Simulation summary

Q: What does SevenNet-l3i5 (machine-learned potential) give for YNaSn2S4 in P2/m (remark: without LO-TO splitting)?
A: The highest-frequency Γ mode without LO–TO splitting is 247 1/cm.

Task: estimate the EAM (force field) result for the Co-Pt-Ni compound CoPt$_2$Ni$_5$ in Cmmm (remark: without LO-TO splitting).
Answer: highest-frequency Γ mode without LO–TO splitting 287 1/cm

Q: What does EAM (force field) give for FeNi5Pd in Imm2 (remark: without LO-TO splitting)?
A: The highest-frequency Γ mode without LO–TO splitting is 295 1/cm.

Task: estimate the r²SCAN result for NaNi2Ga in P63/mmc (remark: without LO-TO splitting).
Answer: highest-frequency Γ mode without LO–TO splitting 289 1/cm

Q: What does GGA-PBEsol give for PbCu3Te2Se2 in Fmm2 (remark: without LO-TO splitting)?
A: The highest-frequency Γ mode without LO–TO splitting is 210 1/cm.

Q: What does MACE-MPA-0+D3(BJ) (machine-learned potential) give for ordered SnTe$_{0.25}$S$_{1.75}$ in P3m1 (+3% biaxial strain parallel to (0001), zero out-of-plane strain) (remark: without LO-TO splitting)?
A: The highest-frequency Γ mode without LO–TO splitting is 288 1/cm.

Task: estimate the MACE-MPA-0 (machine-learned potential) result for ZrTiTa2Si4Ge4 in Pmm2 (remark: without LO-TO splitting).
Answer: highest-frequency Γ mode without LO–TO splitting 339 1/cm

Task: estimate the MACE-MPA-0 (machine-learned potential) result for BiSeO in I4/mmm (remark: without LO-TO splitting).
Answer: highest-frequency Γ mode without LO–TO splitting 372 1/cm

Q: What does r2SCAN+D3(BJ) give for C$_3$H$_5$N$_5$ in P2$_1$/c (at 2 gigapascals) (remark: without LO-TO splitting)?
A: The highest-frequency Γ mode without LO–TO splitting is 3245 1/cm.

Task: estimate the vdW-DF3-opt1 result for the Rh-Co-Zn-Al compound RhCoZnAl in F$\bar{4}$3m (remark: without LO-TO splitting).
Answer: highest-frequency Γ mode without LO–TO splitting 320 1/cm

Task: estimate the MACE-MPA-0 (machine-learned potential) result for the Ta-Nb-Ru-Co compound TaNb$_2$Ru$_8$Co in Cm (remark: without LO-TO splitting).
Answer: highest-frequency Γ mode without LO–TO splitting 201 1/cm

Task: estimate the SevenNet-l3i5 (machine-learned potential) result for cesium nickel platinum selenide (Cs$_4$NiPtSe$_4$) in Cm (remark: without LO-TO splitting).
Answer: highest-frequency Γ mode without LO–TO splitting 210 1/cm

Q: What does SevenNet-l3i5 (machine-learned potential) give for the Ir-Co-Ag compound IrCo$_6$Ag$_5$ in Cmmm (remark: without LO-TO splitting)?
A: The highest-frequency Γ mode without LO–TO splitting is 242 1/cm.

Task: estimate the PET-MAD-S 1.6 (machine-learned potential) result for the Mo-Ir-Al compound MoIr$_3$Al$_2$ in P4/mmm (remark: without LO-TO splitting).
Answer: highest-frequency Γ mode without LO–TO splitting 401 1/cm

Q: What does PET-OMat-S+D3(BJ) (machine-learned potential) give for strontium magnesium lithium arsenide (Sr$_3$Mg$_2$Li$_2$As$_4$) in P$\bar{3}$m1 (remark: without LO-TO splitting)?
A: The highest-frequency Γ mode without LO–TO splitting is 408 1/cm.

Task: estimate the PET-OMat-S (machine-learned potential) result for the Sc-Ti-Cu compound ScTiCu in Cmmm (remark: without LO-TO splitting).
Answer: highest-frequency Γ mode without LO–TO splitting 252 1/cm

Q: What does r²SCAN give for barium yttrium niobium oxide (Ba$_2$YNbO$_6$) in Fm$\bar{3}$m (+0.8% (001) biaxial strain) (remark: without LO-TO splitting)?
A: The highest-frequency Γ mode without LO–TO splitting is 796 1/cm.
In the lab, unstrained Ba2YNbO6 (Fm-3m) shows a highest zone-centre phonon of 806 cm⁻¹ (powder, Raman).

Task: estimate the PET-OMat-S (machine-learned potential) result for Ta$_2$FeIr$_2$NiZn$_2$ in P$\bar{4}$m2 (remark: without LO-TO splitting).
Answer: highest-frequency Γ mode without LO–TO splitting 231 1/cm

Q: What does PET-OMat-S (machine-learned potential) give for Lu3MnFeSb3O14 in R-3m (remark: not the ground state; without LO-TO splitting)?
A: The highest-frequency Γ mode without LO–TO splitting is 781 1/cm.

Q: What does GGA-PBEsol give for Ru8Cu in I4/mmm (remark: without LO-TO splitting)?
A: The highest-frequency Γ mode without LO–TO splitting is 250 1/cm.

Task: estimate the DFT-LDA result for Cd$_6$SnSiNF in F$\bar{4}$3m (remark: without LO-TO splitting).
Answer: highest-frequency Γ mode without LO–TO splitting 399 1/cm

Q: What does MACE-MPA-0 (machine-learned potential) give for niobium silicide (Nb$_7$Si) in I4/mmm (remark: without LO-TO splitting)?
A: The highest-frequency Γ mode without LO–TO splitting is 255 1/cm.

Q: What does GGA-PBEsol give for the Ni-Ag-Au-Zn compound Ni$_6$AgAuZn$_4$ in I4/mmm (remark: without LO-TO splitting)?
A: The highest-frequency Γ mode without LO–TO splitting is 267 1/cm.

Task: estimate the PET-OMAD-S (machine-learned potential) result for Cd$_2$Pb$_2$SbPAs$_2$ in P1 (remark: without LO-TO splitting).
Answer: highest-frequency Γ mode without LO–TO splitting 283 1/cm

Q: What does MACE-MPA-0 (machine-learned potential) give for Pb$_4$SSe$_2$Te in P4/mmm (remark: without LO-TO splitting)?
A: The highest-frequency Γ mode without LO–TO splitting is 207 1/cm.

Q: What does r²SCAN give for CdCr2SnO6 in R3 (remark: without LO-TO splitting)?
A: The highest-frequency Γ mode without LO–TO splitting is 652 1/cm.

Task: estimate the rVV10 result for C$_6$H$_4$Br$_2$O$_2$Se in Pc (at 1 gigapascals) (remark: without LO-TO splitting).
Answer: highest-frequency Γ mode without LO–TO splitting 3066 1/cm

Q: What does r2SCAN+D3(BJ) give for C$_5$H$_{10}$N$_2$O$_6$ in P2$_1$ (remark: without LO-TO splitting)?
A: The highest-frequency Γ mode without LO–TO splitting is 3643 1/cm.

Q: What does DFT-LDA give for Hf2MnRh in P4/mmm (remark: without LO-TO splitting)?
A: The highest-frequency Γ mode without LO–TO splitting is 242 1/cm.

Q: What does SevenNet-l3i5 (machine-learned potential) give for the Mo-Nb compound Mo$_3$Nb$_7$ in C2/m (remark: without LO-TO splitting)?
A: The highest-frequency Γ mode without LO–TO splitting is 240 1/cm.

Task: estimate the MACE-MPA-0 (machine-learned potential) result for YRu2GeP in I4mm (remark: without LO-TO splitting).
Answer: highest-frequency Γ mode without LO–TO splitting 312 1/cm

Q: What does GGA-PBEsol give for anatase-type SnO$_2$ (at the lattice parameters of ZrO$_2$) (remark: without LO-TO splitting)?
A: The highest-frequency Γ mode without LO–TO splitting is 710 1/cm.
When unstrained SnO2 (rutile, P42/mnm) is measured, the highest zone-centre phonon is 779.2 cm⁻¹ (powder, Raman).